DFT results

In the lab, PbSe (Fm-3m) shows a bulk modulus of 47.7 GPa (cubic, from elastic constants). At the r2SCAN+rVV10 level, clausthalite (PbSe) shows a bulk modulus B0 of 54 GPa.
Experiment gives C2La (I4/mmm) a bulk modulus of 76.3 GPa (tetragonal CaC2-type, 300 K, synchrotron powder XRD in diamond anvil cell). According to r2SCAN+rVV10, tetragonal C₂La (I4/mmm) has a bulk modulus B0 of 100 GPa.
According to DFT-r2SCAN, CuRhSr₂ (R3m) has a bulk modulus B0 of 27 GPa.
According to DFT-r2SCAN, LiNi₂S₂ (P3̄m1) has a bulk modulus B0 of 67 GPa.
According to r2SCAN+rVV10, O₂PbSc₂ (I4/mmm) has a bulk modulus B0 of 78 GPa.
At the DFT-r2SCAN level, Mo₄NbSi₃ (I4/mcm) shows a bulk modulus B0 of 242 GPa.
At the DFT-r2SCAN level, B₂Ti₃ (P4/mbm) shows a bulk modulus B0 of 178 GPa.
According to DFT-r2SCAN, AuCa₄Mg (F4̄3m) has a bulk modulus B0 of 29 GPa.
According to DFT-r2SCAN, Cr₃NTa₃ (Fd3̄m) has a bulk modulus B0 of 257 GPa.
At the DFT-r2SCAN level, InNa₅S₄ (P2₁/m) shows a bulk modulus B0 of 27 GPa.
According to DFT-r2SCAN, GaHfIr (Pnma) has a bulk modulus B0 of 176 GPa.
According to DFT-PBEsol, SnYZr (P4/nmm) has a bulk modulus B0 of 80 GPa.
At the DFT-r2SCAN level, Al₃N₄Sc (Cm) shows a bulk modulus B0 of 187 GPa.
At the DFT-r2SCAN level, Ca₄IrO₆ (R3̄c) shows a bulk modulus B0 of 121 GPa.
In experiments on CaO3Si (perovskite, Pm-3m), the bulk modulus is 246 GPa (from high-pressure compression data, K0' = 4, not quenchable). At the DFT-r2SCAN level, breyite (CaO₃Si) shows a bulk modulus B0 of 83 GPa.
At the DFT-r2SCAN level, CaCoLa₂O₆ (P2₁/c) shows a bulk modulus B0 of 151 GPa.
When ZnAl2O4 (Fd-3m) is measured, the bulk modulus is 201.7 GPa. According to r2SCAN+rVV10, ZnAl2O4 spinel (Fd-3m) has a bulk modulus B0 of 216 GPa.
At the DFT-r2SCAN level, Ta7Nb8C16Po (P-1) shows a bulk modulus B0 of 301 GPa.
At the r2SCAN+D4 level, MoSeS (P-3m1) shows a bulk modulus B0 of 51 GPa.
At the DFT-r2SCAN level, CNbV (P3m1) shows a bulk modulus B0 of 228 GPa.
Experiment gives LiO3Ta (R3c) a bulk modulus of 124.6 GPa (single crystal, 298 K, constant E, Reuss value from measured single-crystal elastic constants). At the r2SCAN+rVV10 level, ferroelectric LiO₃Ta (R3c) shows a bulk modulus B0 of 139 GPa.
According to r2SCAN+rVV10, AuIn₂Mg₄ (I4/mmm) has a bulk modulus B0 of 55 GPa.
At the DFT-r2SCAN level, Al₃NZr₃ (Fd3̄m) shows a bulk modulus B0 of 144 GPa.
According to DFT-r2SCAN, Ge₂PtSr (Immm) has a bulk modulus B0 of 90 GPa.